Simulation summary

crystal	symmetry	case	method	remark	result	lab value
MnFe2In	P4/mmm	-	LDA	-	ΔHf 0.28 eV/atom	-
cubic Co7Rh	No. 225	+1.5% biaxial strain in the (001) plane	PBEsol	-	mean density of states in a window of roughly ±0.2 eV centred on EF 1.259 states/eV per atom; electron spin polarization in an energy window around EF -60.75 %; largest on-site spin moment 1.789 μ_B; MAE per atom (> 0 for easy axis) -0.045 meV atom⁻¹; magnetocrystalline anisotropy energy density (positive for an easy axis) -0.651 MJ/m³; M_orb for the most magnetic atomic species 0.074 μ_B	-
L12 TiCo3	Pm-3m	-	SevenNet-l3i5 (machine-learned potential)	-	bulk modulus 141 GPa	-
triclinic Ti2Mg2SrO7	No. 1	Cm order with 67% unlike pairs	DD-RSH-CAM	-	calculated VBM–CBM gap 3.49 eV	-
hexagonal FeSi	No. 194	started as NiAs type	PBEsol	doubtful	magnetization M 0.16 μB per atom	FeSi (phase not stated): saturation moment per atom 0.1 μB (5 K, disordered alloy, per Fe atom, magnetisation measurements)
MnAl2TiO6	R3	+1% biaxial strain in the (0001) plane	LC-ωPBE	not the ground state	calculated VBM–CBM gap 8.83 eV	-
rhombohedral V2Ti2C3N	No. 166	-	PBEsol	-	bulk modulus 306 GPa	-
trigonal ZnInCsF6	No. 149	-	PET-MAD-S 1.6+D3(BJ) (machine-learned potential)	without LO-TO splitting	maximum zone-center phonon frequency (no LO-TO splitting) 482 cm-1	-
tetragonal Ag5ZrSc4	No. 123	-	PET-OMat-S (machine-learned potential)	without LO-TO splitting	maximum zone-center phonon frequency (no LO-TO splitting) 197 cm-1	-
monoclinic Cu2GeS3	No. 8	Cm order	MS0	doubtful: it includes the strain energy of another functional's geometry	ΔHf -0.22 eV/atom	Cu2GeS3 (Cc): formation enthalpy -226 kJ/mol (298 K, EMF)
K4LiCuAsBi	Cm	-	PET-OMAD-S (machine-learned potential)	-	minimum optical phonon frequency ω_min at the Γ point (imaginary modes negative) 53.12 cm-1	-
cubic TiCaS3	No. 221	-	TASK	doubtful: the gap is so narrow that the bands may be crossed or inverted	calculated Eg (direct) 0.670 eV	-
tetragonal Mn5Zr4Y	No. 123	-	PET-OMat-S (machine-learned potential)	-	polycrystalline shear modulus in the Voigt-Reuss-Hill approximation 37.50 GPa; VRH Young's modulus 101.8 GPa; elastic stiffness c11 187.3 GPa; elastic stiffness c12 75.40 GPa; elastic stiffness c13 86.44 GPa; elastic stiffness c33 199.9 GPa	-
KTlInTiCl6	R3	+2% biaxial strain in the (11-20) plane	r2SCAN	-	calculated VBM–CBM gap 0.71 eV	-
rhombohedral Cu4Ti3Mg	No. 166	-	AM05	-	calculated VBM–CBM gap 0.00 eV	-
beta-InSe	-	-2% biaxial strain in the (0001) plane	PBEsol0	-	calculated Eg (direct) 2.081 eV	InSe (P63/mmc): band gap 1.34 eV (as the energy of the lowest free exciton, at 17 K, by optical absorption, on a single crystal)
tetragonal Pt3Cr	No. 139	spins alternating (100) planes	PBEsol	-	magnetization M 0.00 μB per atom	Pt3Cr (Pm-3m): net moment 0.63 μB/atom (from the magnetisation, on an annealed alloy)
IrRhZnGa	F-43m	-	LDA	-	mean density of states in a window of roughly ±0.2 eV centred on EF 0.242 states/eV per atom; Fermi velocity averaged over the Fermi surface 9.169 10⁵ m/s; polycrystalline shear modulus in the Voigt-Reuss-Hill approximation 112.1 GPa; VRH Young's modulus 292.6 GPa; elastic stiffness c11 362.6 GPa; elastic stiffness c12 194.7 GPa	-
rhombohedral TiSrH4	No. 166	at 4 GPa	PET-MAD-S 1.6 (machine-learned potential)	-	minimum optical phonon frequency ω_min at the Γ point (imaginary modes negative) 149.6 cm-1	-
Fe2Co2Pd4As3P	Fmm2	-	HSEsol	-	mean atomic volume 12.8 Å3/atom	-
CsLiCdSe2	P2/m	-	HSE06	-	calculated VBM–CBM gap 2.83 eV	-
trigonal WNb6TaC4	No. 156	at 2 GPa	HSE06	-	mean atomic volume 13.6 Å3/atom	-
wurtzite-stannite Cu2CdGeS4	Pmn21	-	CAM-B3LYP	-	calculated Eg (direct) 4.574 eV	band gap 2.04 eV (powder, external quantum efficiency edge)
triclinic C14H4Cl6N4	No. 2	-	HSE06+D3(BJ)	-	minimum optical phonon frequency ω_min at the Γ point (imaginary modes negative) 44.55 cm-1	-